Simulation summary

MnCr2Ti [No. 216] was studied in DFT-LDA, where its frequency of the lowest Γ-point optical mode (negative values denote imaginary frequencies) equals 282.0 cm-1.

YLaO2 [No. 166] was studied in r²SCAN, where its frequency of the lowest Γ-point optical mode (negative values denote imaginary frequencies) equals 97.10 cm-1.

Within HSE12s, AlAu2Sr [No. 166] is found to have a calculated bandgap energy of 0.00 eV.

Within HSE, NbScO4 [No. 36] is found to have a calculated Eg (direct) of 4.573 eV. In experiments on NbScO4 (monoclinic wolframite-type, P2/c), the band gap is 4.8 eV (powder, UV-vis diffuse reflectance).

Within r²SCAN, InGa4N3Sb2 [R3m] is found to have a cell volume per atom of 17.6 Å³ per atom.

Within HSE, VS2 [R-3m] (remark: not the ground state; doubtful) is found to have a density of states N(E) averaged over approximately EF ± 0.2 eV of 0.646 states/eV per atom and an average Fermi velocity of 3.598 10⁵ m/s.

Within vdW-DF3-opt2, Zn4S2SeTe [I-42m] is found to have a harmonic mean of the directional hole effective masses of 0.250 mₑ.

Pb3SnIr2 [No. 224] was studied in r²SCAN+SOC, where its cell volume per atom equals 23.5 Å³ per atom.

Pd3Ti2Mg [No. 123] was studied in GGA-PBEsol, where its elastic stiffness coefficient c33 equals 207.1 GPa, its elastic stiffness coefficient c44 equals 79.06 GPa, its Poisson's ratio νH in the Hill approximation equals 0.327, its polycrystalline longitudinal sound velocity equals 5.178 km/s, its S-wave velocity of the polycrystalline material equals 2.627 km/s and its elastic Debye temperature θD equals 353.9 K.

Rb2HfBr4I2 [C2/m] (+1.2% uniaxial strain along [010]) was studied in GGA-PBEsol (remark: without LO-TO splitting), where its highest phonon wavenumber at q = 0 (without LO–TO splitting) equals 195 cm-1.

InZnTlCl6 [No. 149] was studied in HSE, where its calculated Eg (direct) equals 4.646 eV.

Within r²SCAN, B4P2AsSb [Pmm2] (at 20 GPa) is found to have a cell length a of 3.242 Å, a lattice parameter b of 6.500 Å, a c lattice constant of 4.618 Å, a theoretical density of 5.151 g/cm^3, an avg. NN distance rNN of 1.955 Å and a shortest P–X distance (X in the first shell) of 1.915 Å.

In2LaCsI6 [No. 146] (ε_biax = -0.8% in the (0001) plane) was studied in GGA-PBEsol (remark: without LO-TO splitting), where its highest phonon wavenumber at q = 0 (without LO–TO splitting) equals 131 cm-1.

Within r²SCAN+rVV10, Mn2La2O3S2 [No. 139] (remark: not the ground state) is found to have a net magnetic moment μ of 1.11 μB per atom.

Within GGA-PBEsol, Sn2CuAu2Ni [No. 71] (pressurized to 16 GPa) is found to have a density of states N(E) averaged over approximately EF ± 0.2 eV of 0.371 states/eV per atom.

Within DFT-LDA, CoW [No. 123] is found to have a calculated bandgap energy of 0.00 eV.

Within r²SCAN, gamma-TeO2 [No. 19] is found to have an εs of 15.2. Measurements on TeO2 (paratellurite, P41212) find a static permittivity of 23.44 (single crystal, 300 K).

Rh3W [No. 221] was studied in PBEsol+DMFT, where its largest lasting magnetic moment of any d shell in the paramagnetic regime equals 0.085 μB, its largest equal-time local magnetic moment of any d shell equals 1.275 μB and its quasiparticle mass enhancement factor m*/mb equals 1.139.

antiperovskite Sr3SnO [Pm-3m] was studied in optPBE-vdW, where its cell volume per atom equals 27.7 Å³ per atom.

ordered In0.4Al0.6P [No. 44] was studied in r²SCAN, where its frequency of the lowest Γ-point optical mode (negative values denote imaginary frequencies) equals 64.58 cm-1, its lattice thermal conductivity (κxx + κyy + κzz)/3 at room temperature equals 27.42 W/m·K and its directionally averaged lattice thermal conductivity at room temperature without isotope scattering equals 27.47 W/m·K.

AgLi3KNBr2 [No. 160] was studied in r²SCAN+SOC (remark: doubtful: it includes the strain energy of another functional's geometry), where its heat of formation equals -0.93 eV atom⁻¹.

Within GLLB-SC, ZnSiN2 [No. 166] is found to have a CBM effective mass of 0.44 mₑ.

ordered InP0.5Sb0.5 [No. 8] was studied in r²SCAN, where its cell volume per atom equals 30.1 Å³ per atom.

Cu3Ti2 [No. 12] (lattice parameters set to Ti2Pd3 values) was studied in r²SCAN, where its avg. NN distance rNN equals 2.689 Å and its average distance from the Cu site to its 12 nearest neighbors equals 2.784 Å.

B2AsSb [No. 160] ([1-100] axis strained uniaxially by +1.5%) was studied in HSE, where its calculated bandgap energy equals 1.19 eV.

Within HSE12, KO [P-62m] is found to have a calculated bandgap energy of 4.62 eV.

Within GGA-PBEsol, Al2VF4 [No. 139] (remark: doubtful) is found to have a cell volume per atom of 17.2 Å³ per atom.

Within PET-OMat-S (machine-learned potential), Ag3Cd2 [No. 71] (remark: without LO-TO splitting) is found to have a highest phonon wavenumber at q = 0 (without LO–TO splitting) of 132 cm-1.

Within HSE, In6Si5 [No. 167] is found to have a calculated bandgap energy of 0.45 eV.

HgBe3Se3Te [P3m1] was studied in PET-OMat-S (machine-learned potential), where its heat of formation equals -0.48 eV atom⁻¹.

Within GFN1-xTB (tight binding), ordered Sn0.5Si0.125Ge0.375 [No. 8] ([001] axis strained uniaxially by -0.5%) is found to have an elastic strain energy of 0.129 meV/atom and a σ_uniaxial (tensile > 0) of -0.289 GPa.

Zr2VAl3 [R-3m] (-1.2% uniaxial strain along [0001]) was studied in r²SCAN, where its cell length a equals 5.323 Å, its c lattice constant equals 12.90 Å, its theoretical density equals 4.945 g/cm^3, its avg. NN distance rNN equals 2.784 Å, its shortest V–X distance (X in the first shell) equals 2.643 Å and its longest V–neighbour distance in the first coordination sphere equals 2.643 Å.